Calculated properties

Q: What does rev-vdW-DF2 give for cubic Cd₂AgAl [F4̄3m]?
A: The theoretical E_gap is 0.00 eV.

Task: estimate the PBEsol result for B2 ScAl [Pm3̄m] (-1% equibiaxial strain in (001)).
Answer: theoretical E_gap 0.00 eV

Q: What does HSE06 give for monoclinic Ge₈SSe₇ [Pm]?
A: The theoretical E_gap is 1.17 eV.

Task: estimate the SCAN result for monoclinic InAlN₂O₈ [C2].
Answer: theoretical E_gap 3.69 eV

Task: estimate the PBEsol+U result for Cu2CdSnO4 [P-3m1].
Answer: theoretical E_gap 0.00 eV

Q: What does r2SCAN give for tetragonal Be₁₂Co [I4/mmm]?
A: The theoretical E_gap is 0.00 eV.

Task: estimate the PBE result for NiGa2Te4 [P-42m].
Answer: theoretical E_gap 0.00 eV

Task: estimate the PBE result for a freestanding sheet of W₃S₅Se (uniaxially strained by +1.5% along a shortest lattice vector).
Answer: theoretical E_gap 1.62 eV

Q: What does PBEsol give for cubic BaNbO₃ [Pm3̄m] (using the EuNbO₃ cell parameters)?
A: The theoretical E_gap is 0.00 eV.

Q: What does PBE give for monoclinic SnCO₄ [Cc] (+1% equibiaxial strain in (001))?
A: The theoretical E_gap is 2.35 eV.

Q: What does HSEsol give for rhombohedral ScAlO₃ (scandium aluminate) [R32] (43% unlike-species pairs, R3 ordering)?
A: The theoretical E_gap is 6.21 eV.

Task: estimate the GW (G₀W₀@PBE) result for cubic CaTiO₃ (calcium titanium oxide) [Pm3̄m] (using the SrTiO₃ cell parameters).
Answer: theoretical E_gap 3.16 eV
In experiments on unstrained CaTiO3 (orthorhombic, Pnma), the band gap is 3.6 eV.

Task: estimate the r2SCAN+rVV10 result for tetragonal KLaZr₂O₆ [I4̄2m] (+2.4% equibiaxial strain in (001)).
Answer: theoretical E_gap 3.94 eV

Task: estimate the GW (G₀W₀@PBE) result for CsGeI3 [R3m].
Answer: theoretical E_gap 0.80 eV
In the lab, CsGeI3 (R3m) shows a band gap of 1.63 eV.

Task: estimate the LDA result for orthorhombic Mg₄ZnO₅ [Immm] (using the Mg₄CdO₅ cell parameters).
Answer: theoretical E_gap 2.99 eV

Task: estimate the r2SCAN result for Li2HgBi [F-43m] (on the lattice of Li2AuBi).
Answer: theoretical E_gap 0.00 eV

Task: estimate the PBE0@PBE result for Ge2SiN4 [Imma].
Answer: theoretical E_gap 4.28 eV

Task: estimate the PBE result for orthorhombic AgCu₃O₂ [Cmce].
Answer: theoretical E_gap 0.53 eV

Task: estimate the PBE0 result for monoclinic Al₂SiO₅ [C2/c].
Answer: theoretical E_gap 8.07 eV
In experiments on Al2SiO5 (Pnma), the band gap is 9.1 eV (single crystal, XPS valence edge plus core-level electron energy loss onset).

Task: estimate the r2SCAN result for tetragonal LiSrGaP₂ [I4̄m2].
Answer: theoretical E_gap 1.03 eV

Q: What does HSE06 give for tetragonal TlNaI₂ [P4/mmm]?
A: The theoretical E_gap is 2.61 eV.

Q: What does r2SCAN give for Co3Cu3Cd2N2 [P-4m2]?
A: The theoretical E_gap is 0.00 eV.

Q: What does HSE06@PBE give for orthorhombic LiC [Immm] (-2.4% equibiaxial strain in (001))?
A: The theoretical E_gap is 4.33 eV.

Task: estimate the PBEsol result for a freestanding sheet of Hf₃VS₈.
Answer: theoretical E_gap 0.00 eV